Simulation summary

B3 AlP, uniaxial [110] strain of -1%
functional: DD-r2SCANH
theoretical VBM–CBM gap: 2.43 eV
measured: unstrained AlP (F-43m): band gap = 2.45 eV (300 K)

trigonal Hf1 Nb1 S2 Te2 (space group P3m1)
functional: DFT (r2SCAN)
theoretical VBM–CBM gap: 0.00 eV

tetragonal Au1 Ba2 O4 Tl1 (space group P4/mmm), in the Ba<sub>2</sub>AuInO<sub>4</sub> lattice
functional: hybrid DFT (HSE06)
remark: doubtful
theoretical VBM–CBM gap: 0.35 eV

RbCsAg3AuP2 (space group Cm)
functional: HISS+SOC
theoretical VBM–CBM gap: 1.60 eV

Cd2SeTe (space group R3m)
functional: hybrid DFT (HSE06)
theoretical VBM–CBM gap: 0.99 eV

cubic Mn1 Zn12 (space group Im-3)
functional: DFT-PBEsol
theoretical VBM–CBM gap: 0.00 eV

monoclinic ordered GaTe<sub>0.25</sub>Se<sub>0.25</sub>S<sub>0.5</sub> (space group Cm), biaxially strained by +2% in the (100) plane
functional: DFT (LDA)
theoretical VBM–CBM gap: 0.32 eV

trigonal Lu3 O6 Y1 (space group P3m1), in the La<sub>3</sub>YO<sub>6</sub> lattice
functional: hybrid DFT (HSE06)
theoretical VBM–CBM gap: 4.45 eV

akimotoite (MgSiO<sub>3</sub>), [11-20], [0001] shear strain component = +4.5%
functional: hybrid DFT (HSE06)
theoretical VBM–CBM gap: 8.12 eV
measured: unstrained MgSiO3 (enstatite, Pbca): band gap = 8.8 eV (300 K, normal-incidence specular reflectance)

full-Heusler NbFe<sub>2</sub>Al (space group Fm-3m), biaxially strained by -1% in the (110) plane
functional: DFT-PBEsol
remark: doubtful: the gap is so narrow that the bands may be crossed or inverted
theoretical VBM–CBM gap: 0.05 eV

ScNi4Ga (space group F-43m)
functional: HISS
theoretical VBM–CBM gap: 0.00 eV

monoclinic Co6 In4 Mn1 V1 (space group C2/m)
functional: BLYP
theoretical VBM–CBM gap: 0.00 eV

BaAlIn2Ge (space group Imm2)
functional: hybrid DFT (HSE06)
theoretical VBM–CBM gap: 0.00 eV

orthorhombic In1 La1 Li4 (space group Cmmm)
functional: DFT (r2SCAN)
theoretical VBM–CBM gap: 0.00 eV

Ta2WIr (space group Fm-3m)
functional: r2SCAN+SOC
theoretical VBM–CBM gap: 0.00 eV

hexagonal delafossite YCuO<sub>2</sub>, at p = 10 GPa
functional: PBE0
theoretical VBM–CBM gap: 4.87 eV
measured: YCuO2 (phase not stated) at ambient pressure: optical gap = 3.5 eV

anatase TiO<sub>2</sub>, +1.5% axial strain along [100] at fixed cross-section
functional: DD-PBE0
theoretical VBM–CBM gap: 3.54 eV
measured: unstrained TiO2 (anatase, I41/amd): band gap = 3.3 eV (298 K, stated as direct)

Mn3Pt (space group P63/mmc)
functional: hybrid DFT (HSE06)
theoretical VBM–CBM gap: 0.00 eV
measured: Mn3Pt (cubic L1_2, Pm-3m): band gap = 0 eV (metallic, no gap)

trigonal Al1 In2 N3 (space group P3m1), -3% biaxial strain in (0001), no Poisson relaxation
functional: M06-HF
theoretical VBM–CBM gap: 7.73 eV

CsCl-type CsBr (space group Pm-3m)
functional: DD-r2SCANH
theoretical VBM–CBM gap: 7.19 eV
measured: band gap = 7.3 eV

wurtzite ZnO (space group P6<sub>3</sub>mc), biaxially strained by -2% in the (10-10) plane
functional: DFT (LDA)
theoretical VBM–CBM gap: 0.73 eV
measured: unstrained ZnO (wurtzite, P63mc): band gap = 3.37 eV (bulk)

monoclinic Br4 Cs2 In1 K1 (space group P2/m), at p = 4.5 GPa
functional: rSCAN
theoretical VBM–CBM gap: 3.05 eV

rhombohedral Mo3 Nb2 (space group R-3m), at p = 2 GPa
functional: TM
theoretical VBM–CBM gap: 0.00 eV

trigonal Cu8 Ni1 Ru3 (space group P-3m1), in the Co<sub>3</sub>NiCu<sub>8</sub> lattice
functional: HSEsol
theoretical VBM–CBM gap: 0.00 eV